According to PBEsol, L-SbOF (remark: without LO-TO splitting) has a top optical phonon of 594 cm-1.
According to PBEsol, hexagonal Al2NiRuTi2 [P-6m2, #187] has a lowest optical phonon at the zone centre (negative if imaginary) of -67.53 cm⁻¹.
At the HSE06 level, YAl [Pm-3m] shows a theoretical band gap of 0.0 eV.
According to PBEsol, LiNbO2 [P63/mmc] (+2% biaxial strain in the (10-10) plane) has a lowest optical phonon at the zone centre (negative if imaginary) of 58.63 cm⁻¹, a mean electronic relative permittivity of 8.539 and a long-wavelength refractive index (mean over directions) of 2.922.
At the SevenNet-0 (machine-learned potential) level, Ni3Sn-type AlLa3 [P63/mmc, #194] shows an energy of formation of -0.2 eV/atom.
According to HSE06+BSE, tetragonal ordered Ga0.5Al0.5N [P4/nmm, #129] (at a pressure of 2 GPa) has a refractive index at 589 nm with excitons of 2.468.
At the HSE06+D3(BJ) level, rhombohedral ordered Zr0.75Ti0.25S2 [R-3m, #166] (at a pressure of 2 GPa) shows a theoretical smallest direct gap of 0.982 eV.
At the optPBE-vdW level, ferroelectric orthorhombic HfO2 shows a theoretical smallest direct gap of 4.578 eV. Experiment gives HfO2 (monoclinic, P21/c) a smallest direct gap of 5.61 eV (powder, 300 K, diffuse reflectance).